When tetragonal HfTi3 (space group P4/mmm) (under +4.5% shear between [110] and [001]) is calculated with PET-OMAD-S (machine-learned potential), the min. optical phonon freq. at Γ (imag. as negative) is 95.83 cm⁻¹. When rhombohedral InGa5As6 (space group R3) is calculated with GFN1-xTB (tight binding), the min. optical phonon freq. at Γ (imag. as negative) is 39.93 cm⁻¹. When CsCl-type TiRu ((110)-plane biaxial strain: +0.8%) is calculated with DFT (r2SCAN), the min. optical phonon freq. at Γ (imag. as negative) is 219.4 cm⁻¹. When tetragonal Sr2MgWO6 (ε_biax = +2% in the (001) plane, all other strains zero) is calculated with PET-OMat-S (machine-learned potential), the min. optical phonon freq. at Γ (imag. as negative) is -50.68 cm⁻¹. We ran DFT (PBE) on cubic WO3 ((110)-plane biaxial strain: +1.5%) and found that its min. optical phonon freq. at Γ (imag. as negative) is -342.9 cm⁻¹. We ran DFT (PBE) on rhombohedral CsO3Cl (space group R3m) (ε_biax = +1.5% in the (11-20) plane, all other strains zero) and found that its min. optical phonon freq. at Γ (imag. as negative) is 49.82 cm⁻¹, its ⟨ε∞⟩ is 2.332 and its static refractive index n(0) averaged over directions is 1.527. Experiment gives unstrained CsO3Cl (R3m) a refractive index of 1.508 (powder, at 589 nm, along c, grain immersion in white light). We ran PET-OMat-S (machine-learned potential) on monoclinic NbMoWTiO8 (space group Pm) (remark: doubtful: it relaxed to a cell whose proportions differ from the given one's by over 8%) and found that its min. optical phonon freq. at Γ (imag. as negative) is -244.4 cm⁻¹. We ran PET-MAD-S 1.6 (machine-learned potential) on δ-AuSn and found that its min. optical phonon freq. at Γ (imag. as negative) is 47.10 cm⁻¹. We ran SevenNet-0 (machine-learned potential) on trigonal ZrHfMo4N6 (space group P-3m1) and found that its min. optical phonon freq. at Γ (imag. as negative) is 48.50 cm⁻¹. When Ge11Si (space group P3m1) is calculated with MACE-MPA-0 (machine-learned potential), the min. optical phonon freq. at Γ (imag. as negative) is 42.59 cm⁻¹. We ran vdW-DF-cx on B1 NaF (+2% [110] uniaxial strain, lateral dimensions fixed) and found that its min. optical phonon freq. at Γ (imag. as negative) is 235.9 cm⁻¹. We ran DFT (PBE) on tetragonal Cs2PbSnI6 (space group P4/mmm) and found that its min. optical phonon freq. at Γ (imag. as negative) is -41.86 cm⁻¹. When cubic VCoSi (space group F-43m) (+3% [001] uniaxial strain, lateral dimensions fixed) is calculated with AM05, the min. optical phonon freq. at Γ (imag. as negative) is 288.9 cm⁻¹. When cubic MoNi2Al (space group Fm-3m) is calculated with DFT (PBEsol), the min. optical phonon freq. at Γ (imag. as negative) is 142.7 cm⁻¹. When trigonal TaNbCN (space group P3m1) is calculated with PET-MAD-S 1.6 (machine-learned potential), the min. optical phonon freq. at Γ (imag. as negative) is 144.9 cm⁻¹. When monoclinic CsH2SbO4 (space group P2_1) (fixed CsH2PO4 cell) is calculated with DFT (PBE), the min. optical phonon freq. at Γ (imag. as negative) is 35.67 cm⁻¹, the ⟨ε∞⟩ is 3.000 and the static refractive index n(0) averaged over directions is 1.732. We ran CHGNet 0.3.0 (machine-learned potential) on monoclinic Ta3VN4O4 (space group Cm) and found that its min. optical phonon freq. at Γ (imag. as negative) is -50.74 cm⁻¹. We ran PET-OMat-S (machine-learned potential) on rhombohedral Ga4P2AsSb (space group R3m) and found that its min. optical phonon freq. at Γ (imag. as negative) is 42.01 cm⁻¹. When orthorhombic RhCo (space group Cmmm) is calculated with PET-OMat-S (machine-learned potential), the min. optical phonon freq. at Γ (imag. as negative) is -161.0 cm⁻¹. We ran PBE+D4 on rhombohedral CdZnO2 (space group R3m) ((11-20)-plane biaxial strain: +0.5%) and found that its min. optical phonon freq. at Γ (imag. as negative) is 55.74 cm⁻¹. When hexagonal HfVN2 (space group P-6m2) is calculated with DFT (PBE), the min. optical phonon freq. at Γ (imag. as negative) is 140.4 cm⁻¹. When inverse perovskite Ca3SnO (under +2.25% shear between [001] and [110]) is calculated with DFT (PBEsol), the min. optical phonon freq. at Γ (imag. as negative) is 109.1 cm⁻¹. We ran DFT (PBEsol) on orthorhombic TaWN2 (space group Pmm2) ((010)-plane biaxial strain: +0.5%) and found that its min. optical phonon freq. at Γ (imag. as negative) is 137.2 cm⁻¹. We ran DFT (PBEsol) on K3ClBr2 (space group P-6m2) and found that its min. optical phonon freq. at Γ (imag. as negative) is 47.79 cm⁻¹. When WS2 (space group P63/mmc) (+2.4% biaxial strain in the (0001) plane, other dimensions held) is calculated with r²SCAN+D3(BJ)-ATM, the min. optical phonon freq. at Γ (imag. as negative) is 21.50 cm⁻¹. We ran PET-OMAD-S (machine-learned potential) on cubic CaIr2 (space group Fd-3m) (fixed SrIr2 cell) and found that its min. optical phonon freq. at Γ (imag. as negative) is -56.66 cm⁻¹. When Al2AsSb (space group R3m) (-4.5% uniaxial strain along [0001]) is calculated with DFT (PBEsol), the min. optical phonon freq. at Γ (imag. as negative) is 49.02 cm⁻¹. When rhombohedral NaInSe2 (space group R-3m) (ε_[1-100] = +1.2%, uniaxial) is calculated with revPBE+D3(BJ), the min. optical phonon freq. at Γ (imag. as negative) is 101.5 cm⁻¹. When PdTiGe2 (space group Pmm2) is calculated with MACE-MPA-0 (machine-learned potential) (remark: doubtful: it relaxed to a cell whose proportions differ from the given one's by over 8%), the min. optical phonon freq. at Γ (imag. as negative) is 102.9 cm⁻¹. We ran DFT (PBE) on Sc3Ga2N5 (space group C2/m) and found that its min. optical phonon freq. at Γ (imag. as negative) is 38.19 cm⁻¹ and its ⟨ε∞⟩ is 9.710. We ran PBE+D3+SOC on trigonal S (space group P3_121) (remark: doubtful: it relaxed to a cell whose proportions differ from the given one's by over 8%) and found that its min. optical phonon freq. at Γ (imag. as negative) is 120.3 cm⁻¹. We ran SevenNet-l3i5 (machine-learned potential) on orthorhombic Li2Au2Sn2Sb3As (space group Fmm2) and found that its min. optical phonon freq. at Γ (imag. as negative) is 13.64 cm⁻¹.